Formula, Space group, System, Functional, Remark, Result, observed
IrAl3, "P6_3/mmc, no. 194", "substitutional Hf impurity at the Ir site, Hf doping level: 5.56%", BEEF-vdW, -, electronic DOS in a window of about ±0.4 eV centered on the Fermi energy 0.226 states/eV per atom, -
ordered CdSn0.5Ge0.5P1.5As0.5, "P1, no. 1", -, r2SCAN+rVV10, doubtful: it includes the strain energy of another functional's geometry, ΔH_mix relative to Cd2Ge2P3As (C2) and Cd2Sn2P3As (C2) 3.605 meV atom⁻¹, -
NbPdAu7, Imm2, -, PET-OMAD-S (machine-learned potential), -, volume 16.7 Å³/atom, -
WPt6Ni, P4/mmm, "neutral Pt vacancy (next to 8 Pt and 4 W), 32-atom cell, from the pure elements", HSE06, doubtful: it includes the strain energy of another functional's geometry, defect formation energy 1.48 eV, -
Nb2CN, P-6m2, "Cl substituting for C, 1 in 8", r2SCAN+SOC, -, energy of substitution 2.76 eV, -
Pt12GaSn3, "P4/mmm, no. 123", "neutral Sn antisite on the Pt site (site 2 of 5), simulation box of 32 atoms", r2SCAN, -, electronic DOS in a window of about ±0.4 eV centered on the Fermi energy 0.463 states/eV per atom, -
Ta2NbVO10, "P-4m2, no. 115", -, TM, doubtful, hole conductivity effective mass (directional harmonic mean) 1.732 m_e, -
Mo2RhNi, "Pmmm, no. 47", -, HSE12, -, electronic DOS in a window of about ±0.4 eV centered on the Fermi energy 0.463 states/eV per atom, -
VMn2Ga, "Fm-3m, no. 225", -, PBEsol, doubtful, electronic DOS in a window of about ±0.4 eV centered on the Fermi energy 0.701 states/eV per atom; spin polarization ratio near the Fermi energy -72.76 %; maximum site-projected spin moment 1.320 μB, "ordered moment 1.28 μB (for Mn, with roughly 8% anti-site disorder, at 6 K, by neutron diffraction)"
Mg3Ag2Ga9, "Immm, no. 71", "substitutional Li impurity at the Ag site, Li doping level: 25%", HSE06, -, electronic DOS in a window of about ±0.4 eV centered on the Fermi energy 0.246 states/eV per atom, -
In3Ga4P7, "R3m, no. 160", -, PBEsol, -, c13 40.01 GPa; c33 153.8 GPa; c44 36.36 GPa; VRH Poisson's ratio 0.267; Vickers hardness (empirical model) 6.236 GPa, -
RhSbS, "P2_13, no. 198", "(001) slab, 6.0 Å slab", mTASK, -, computed lowest direct bandgap 0.726 eV, -
CaLa2Zn3, "P4/mmm, no. 123", "neutral Zn vacancy defect (next to 8 La), vs. pure elements, 24 atoms/cell", r2SCAN+SOC, doubtful: it includes the strain energy of another functional's geometry, defect formation energy 1.01 eV, -
ordered Sn0.125Ge0.25Si0.625, "Pm, no. 6", "substitutional C impurity at the Ge site (next to 3 Si and 1 Sn), site fraction 1/8", r2SCAN, -, energy of substitution 1.51 eV, -
Nb2CuSi2, "Immm, no. 71", "(100) slab, 12.8 Å slab", BEEF-vdW, doubtful: it includes the strain energy of another functional's geometry, surface energy γ 2.40 J m-2, -
cubic perovskite RbUO3, -, -, PBE0, -, volume 16.1 Å³/atom, volume 16.15 Å³/atom (diffraction)
Ti2Ta, "P6/mmm, no. 191", -, r2SCAN+SOC, doubtful: it includes the strain energy of another functional's geometry, formation enthalpy 0.06 eV atom⁻¹, -
Ca2HgI4, "R-3m, no. 166", "nanosheet, 2-layer slab", HISS+SOC, -, computed electronic band gap 4.13 eV, -
Ca5In, "P4/mmm, no. 123", -, PBEsol, -, electronic DOS in a window of about ±0.4 eV centered on the Fermi energy 0.988 states/eV per atom, -
Sr2Au3Al4Sb, "P-4m2, no. 115", "substitutional In impurity at the Au site (4-fold site), site fraction 1/12", PET-MAD-S 1.6 (machine-learned potential), -, energy of substitution 0.51 eV, -
AuCu2Zn, I4/mmm, "(100) surface, 3.8 Å film", r2SCAN, "doubtful: the k-mesh, or the interpolation on it, may be too coarse", electronic DOS in a window of about ±0.2 eV centered on the Fermi energy 0.423 states/eV per atom, -
NaLiMnI4, "I-4, no. 82", -, PBE0-1/3, -, total magnetic moment per atom 0.71 μB per atom, -
Cs3Au2I, "C2/c, no. 15", -, r2SCAN, -, electron effective mass 0.84 m_e, -
SrGaAlS4, "P4/nbm, no. 125", -, PBEsol+D3(BJ), -, electron effective mass 0.40 m_e, -
SrCaHgP2, "Cmc2_1, no. 36", -, vdW-DF-C09, -, hole conductivity effective mass (directional harmonic mean) 0.211 m_e, -
BaIr2In5, "Immm, no. 71", -, PET-MAD-S 1.6 (machine-learned potential), -, volume 24.3 Å³/atom, -
ordered In0.25Al0.75P0.25As0.75, "P3m1, no. 156", "(11-20) slab, 10.1 Å slab", HSE06, -, computed lowest direct bandgap 2.163 eV, -
Zr3NbC2N2, "R-3m, no. 166", -, r2SCAN, -, volume 12.1 Å³/atom, -
Ga4Al20SiAs11Sb12, P3m1, -, r2SCAN, -, computed maximum gap around the Fermi energy 0.637 eV; computed energy separation between the highest filled and lowest empty states 0.000 eV, -
BiSbSeTe2, R3m, "sheet, 1 layer", PBEsol+D3(BJ), doubtful, ionization potential 5.77 eV, -
Sc2HfIr2, "P-3m1, no. 164", "(11-20) slab, 4.5 Å slab", r2SCAN+SOC, -, electronic DOS in a window of about ±0.2 eV centered on the Fermi energy 0.921 states/eV per atom, -
Cu2MnGeS4, "Pmn2_1, no. 31", -, PBEsol+DMFT, -, largest long-lived d-shell local moment in the paramagnetic state 4.760 μB; largest instantaneous d-shell moment m_inst 4.786 μB, -